First-principles data

LaLuSc2O6 (space group P-3m1) | GGA-PBEsol | density: 5.979 g cm⁻³ | mean nearest-neighbour (NN) spacing: 2.103 Å | lattice parameter along the a axis: 3.621 Å | c: 12.22 Å | mean Lu-site bond distance (CN = 6): 2.284 Å
GaSb3Se3Te3 (space group Cm) | PBE+D3(BJ) | density: 5.884 g cm⁻³ | mean nearest-neighbour (NN) spacing: 2.658 Å | lattice parameter along the a axis: 14.77 Å | lattice parameter b: 4.041 Å | c: 9.994 Å | conventional-cell β: 93.78 deg
zinc-blende SnS | GGA-PBEsol | density: 3.792 g cm⁻³ | mean nearest-neighbour (NN) spacing: 2.778 Å | lattice parameter along the a axis: 6.416 Å | shortest interatomic distance involving Sn: 2.778 Å; vs measured: SnS (orthorhombic, Pnma): density = 5.08 g/cm³
AuAlMn3O8 (space group Cm) | GGA-PBEsol | density: 6.404 g cm⁻³ | mean nearest-neighbour (NN) spacing: 1.873 Å | lattice parameter along the a axis: 9.543 Å | lattice parameter b: 5.790 Å | c: 4.938 Å | conventional-cell β: 100.8 deg
H2NbBiO6 (space group R-3) | GGA-PBEsol | density: 6.992 g cm⁻³ | mean nearest-neighbour (NN) spacing: 1.557 Å | lattice parameter along the a axis: 4.736 Å | c: 14.67 Å | mean H-site bond distance (CN = 3): 1.431 Å
Li4BaN2 (space group I41/amd) | GGA-PBEsol | density: 3.137 g cm⁻³ | mean nearest-neighbour (NN) spacing: 2.088 Å | lattice parameter along the a axis: 3.824 Å | c: 27.97 Å | mean Ba-site bond distance (CN = 6): 2.808 Å
Bi2MnFeO6 (space group R3) | GGA-PBE | density: 8.246 g cm⁻³ | mean nearest-neighbour (NN) spacing: 2.035 Å | lattice parameter along the a axis: 5.601 Å | c: 13.89 Å | mean Mn-site bond distance (CN = 6): 1.991 Å
K4BiPO5 (space group Amm2) | GGA-PBE | density: 3.141 g cm⁻³ | mean nearest-neighbour (NN) spacing: 2.186 Å | lattice parameter along the a axis: 6.338 Å | lattice parameter b: 4.339 Å | c: 18.32 Å | mean P-site bond distance (CN = 2): 1.562 Å
TaRuZn2 (space group Fm-3m) | GGA-PBE | density: 11.70 g cm⁻³ | mean nearest-neighbour (NN) spacing: 2.669 Å | lattice parameter along the a axis: 6.165 Å | mean Ta-site bond distance (CN = 8): 2.669 Å
Sn2Zn3SeTe4 (space group Cm) | GGA-PBEsol | density: 5.870 g cm⁻³ | mean nearest-neighbour (NN) spacing: 2.622 Å | lattice parameter along the a axis: 22.09 Å | lattice parameter b: 4.188 Å | c: 6.358 Å | conventional-cell β: 100.2 deg
GaAlNAs (space group P3m1) | GGA-PBE | density: 4.559 g cm⁻³ | mean nearest-neighbour (NN) spacing: 2.115 Å | lattice parameter along the a axis: 3.605 Å | c: 12.01 Å | mean As-site bond distance (CN = 4): 2.384 Å
Ba2HfSnSe6 (space group P-3m1) | GGA-PBEsol | density: 6.314 g cm⁻³ | mean nearest-neighbour (NN) spacing: 2.844 Å | lattice parameter along the a axis: 7.131 Å | c: 6.245 Å | mean Sn-site bond distance (CN = 6): 2.677 Å
L12-ordered NiPd3 | GGA-PBEsol | density: 11.51 g cm⁻³ | mean nearest-neighbour (NN) spacing: 2.682 Å | lattice parameter along the a axis: 3.792 Å | mean Pd-site bond distance (CN = 12): 2.682 Å
SrFeZrTiO6 (space group F-43m) | GGA-PBE | density: 4.866 g cm⁻³ | mean nearest-neighbour (NN) spacing: 2.137 Å | lattice parameter along the a axis: 8.025 Å | mean Fe-site bond distance (CN = 12): 2.838 Å
Cd2Bi2O7 (space group C2/m) | GGA-PBE | density: 6.514 g cm⁻³ | mean nearest-neighbour (NN) spacing: 2.083 Å | lattice parameter along the a axis: 7.065 Å | lattice parameter b: 9.867 Å | c: 5.581 Å | conventional-cell β: 98.51 deg
MgPbO3 (space group R3c) | GGA-PBE | density: 7.395 g cm⁻³ | mean nearest-neighbour (NN) spacing: 2.098 Å | lattice parameter along the a axis: 5.465 Å | c: 14.56 Å | mean Pb-site bond distance (CN = 6): 2.235 Å
NaSn2 (space group I4/mmm) | GGA-PBEsol | density: 5.351 g cm⁻³ | mean nearest-neighbour (NN) spacing: 3.171 Å | lattice parameter along the a axis: 3.919 Å | c: 10.53 Å | mean Sn-site bond distance (CN = 12): 3.413 Å
ordered W0.25Mo0.75N (space group P-6m2) | DFT-LDA | density: 11.25 g cm⁻³ | mean nearest-neighbour (NN) spacing: 2.143 Å | lattice parameter along the a axis: 2.822 Å | c: 22.59 Å
KH2PO3Se (space group Cm) | GGA-PBEsol | density: 2.802 g cm⁻³ | mean nearest-neighbour (NN) spacing: 1.536 Å | lattice parameter along the a axis: 6.525 Å | lattice parameter b: 6.319 Å | c: 6.058 Å | conventional-cell β: 109.2 deg
Cs2VPbCl6 (space group Fm-3m) | GGA-PBEsol | density: 4.209 g cm⁻³ | mean nearest-neighbour (NN) spacing: 2.736 Å | lattice parameter along the a axis: 10.52 Å | mean distance between the Cl site and its first-shell neighbors: 2.442 Å
NbMo7 (space group Im-3m) | GGA-PBE | density: 9.924 g cm⁻³ | mean nearest-neighbour (NN) spacing: 2.749 Å | lattice parameter along the a axis: 6.348 Å | mean Mo-site bond distance (CN = 8): 2.749 Å
NbWHf2Ge8 (space group Pmmm) | GGA-PBEsol | density: 10.28 g cm⁻³ | mean nearest-neighbour (NN) spacing: 2.758 Å | lattice parameter along the a axis: 3.356 Å | lattice parameter b: 6.733 Å | c: 8.688 Å | mean Hf-site bond distance (CN = 10): 2.873 Å
LuAl3O6 (space group R3) | GGA-PBEsol | density: 6.127 g cm⁻³ | mean nearest-neighbour (NN) spacing: 1.901 Å | lattice parameter along the a axis: 4.997 Å | c: 13.23 Å | mean Lu-site bond distance (CN = 6): 2.227 Å
ordered CGe2.5Si2.5 (space group P3m1) | GGA-PBE | density: 3.963 g cm⁻³ | mean nearest-neighbour (NN) spacing: 2.179 Å | lattice parameter along the a axis: 3.727 Å | c: 18.37 Å | mean C-site bond distance (CN = 4): 2.150 Å
KScTi2O6 (space group Amm2) | GGA-PBE | density: 3.718 g cm⁻³ | mean nearest-neighbour (NN) spacing: 1.968 Å | lattice parameter along the a axis: 7.686 Å | lattice parameter b: 5.498 Å | c: 5.829 Å | mean Sc-site bond distance (CN = 12): 2.700 Å
FeCo4Ni3 (space group P-4m2) | GGA-PBEsol | density: 9.266 g cm⁻³ | mean nearest-neighbour (NN) spacing: 2.434 Å | lattice parameter along the a axis: 3.498 Å | c: 6.850 Å | mean Fe-site bond distance (CN = 12): 2.467 Å
In2CuSn (space group Fm-3m) | GGA-PBEsol | density: 7.716 g cm⁻³ | mean nearest-neighbour (NN) spacing: 3.065 Å | lattice parameter along the a axis: 7.078 Å | mean In-site bond distance (CN = 8): 3.065 Å
Ti2HfCN2 (space group P-3m1) | GGA-PBE | density: 8.205 g cm⁻³ | mean nearest-neighbour (NN) spacing: 2.176 Å | lattice parameter along the a axis: 3.123 Å | c: 7.528 Å | mean Hf-site bond distance (CN = 6): 2.204 Å
HAlSe2 (space group Pnma) | GGA-PBEsol | density: 4.001 g cm⁻³ | mean nearest-neighbour (NN) spacing: 1.935 Å | lattice parameter along the a axis: 14.20 Å | lattice parameter b: 3.624 Å | c: 5.996 Å | mean distance between the Se site and its first-shell neighbors: 1.888 Å
cubic SrCl2 | GGA-PBE | density: 3.018 g cm⁻³ | mean nearest-neighbour (NN) spacing: 3.048 Å | lattice parameter along the a axis: 7.039 Å | mean Cl-site bond distance (CN = 4): 3.048 Å; vs measured: density = 3.05 g/cm³ (given as specific gravity), a = 6.994 Å (cubic)
W3NbSe5Te3 (space group P3m1) | rev-vdW-DF2 | density: 8.676 g cm⁻³ | mean nearest-neighbour (NN) spacing: 2.627 Å | lattice parameter along the a axis: 3.417 Å | c: 26.91 Å | mean Nb-site bond distance (CN = 6): 2.685 Å
B2 RuZr | GGA-PBEsol | density: 9.470 g cm⁻³ | mean nearest-neighbour (NN) spacing: 2.798 Å | lattice parameter along the a axis: 3.231 Å | mean Ru-site bond distance (CN = 8): 2.798 Å; vs measured: a = 3.253 Å (diffraction)